A two-dimensional crystal of GeSb2Te4 (uniaxially strained in-plane by +1%, normal to a shortest lattice vector) was studied in DFT-LDA (remark: doubtful), where its ionization energy equals 4.72 eV. Within r2SCAN+rVV10, Ni3Sn2Bi2 (Cm) (+3% uniaxial strain along [100]) is found to have a computed band gap of 0.00 eV. Sc2InGaSe6 (R3) was studied in r2SCAN meta-GGA (remark: doubtful: two programs disagree under PBEsol), where its mean electron mass equals 0.28 m_e. Experimentally, unstrained Si (diamond, Fd-3m) has a hole mass of 0.5 m_e (298 K). Within GGA-PBE, open-framework Si (Si24) ((100) plane strained biaxially by +3%, remaining dimensions unchanged) is found to have a hole mass (harmonic mean over directions) of 0.297 m_e, an energy relative to the unstrained cell of 23.45 meV/atom and a mean in-plane stress, positive in tension of 5.333 GPa. TaNbC2 (P-6m2) was studied in GGA-PBEsol, where its energy of formation equals -0.44 eV/atom. In the lab, SiO2 (P3121) shows a volume of 12.62 Å³/atom (diffraction). SiO2 (C2, #5) was studied in rSCAN, where its volume equals 17.0 Å³/atom. Within GGA-PBEsol, MgCd2ZnS4 (P3m1) (-0.8% uniaxial strain along [11-20]) is found to have a volume of 22.7 Å³/atom. Within GGA-PBE, In3Ga2AlN6 (Cm, #8) (under 4 GPa) is found to have a lattice constant a of 12.33 Å, a lattice constant b of 3.339 Å, a lattice constant c of 8.015 Å, a density of 6.202 g/cm³, a mean distance to the nearest neighbour of 1.999 Å and a shortest distance from Al to its first shell of neighbours of 1.895 Å. TiHfCN (P4/mmm, #123) was studied in MACE-MPA-0 (machine-learned potential), where its shear modulus (Hill average) equals 192.1 GPa, its Young's modulus (Hill average) equals 467.4 GPa, its elastic constant C11 equals 545.2 GPa, its elastic constant C12 equals 177.2 GPa, its elastic constant C13 equals 114.1 GPa and its elastic constant C33 equals 573.1 GPa. Within BLYP, CoPd2Ni (P4/mmm) is found to have a computed band gap of 0.00 eV. Within PET-OMAD-S (machine-learned potential), WPO5 (Pnma, #62) (uniaxial strain ε = +2% along [010]) is found to have an energy relative to the unstrained cell of 2.712 meV/atom and a uniaxial stress, positive in tension of 3.065 GPa. YGaN2 (P-4m2) was studied in GGA-PBEsol, where its mean electron mass equals 0.22 m_e. NdZn2Si2 (I4/mmm, #139) was studied in PET-OMat-S (machine-learned potential), where its volume equals 18.4 Å³/atom. Within GW (G₀W₀@PBEsol), GeSiO4 (Cmmm, #65) (at the lattice parameters of SnSiO4) is found to have a computed band gap of 3.07 eV. Within PBE+D3(BJ), In2Ga6Se5S3 (P3m1) (-2.25% biaxial strain in the (0001) plane) is found to have a volume of 23.6 Å³/atom. hollandite-type KIr4O8 (I4/m, #87) (-2% equibiaxial strain in (001)) was studied in GGA-PBE, where its mean in-plane stress, positive in tension equals -4.341 GPa.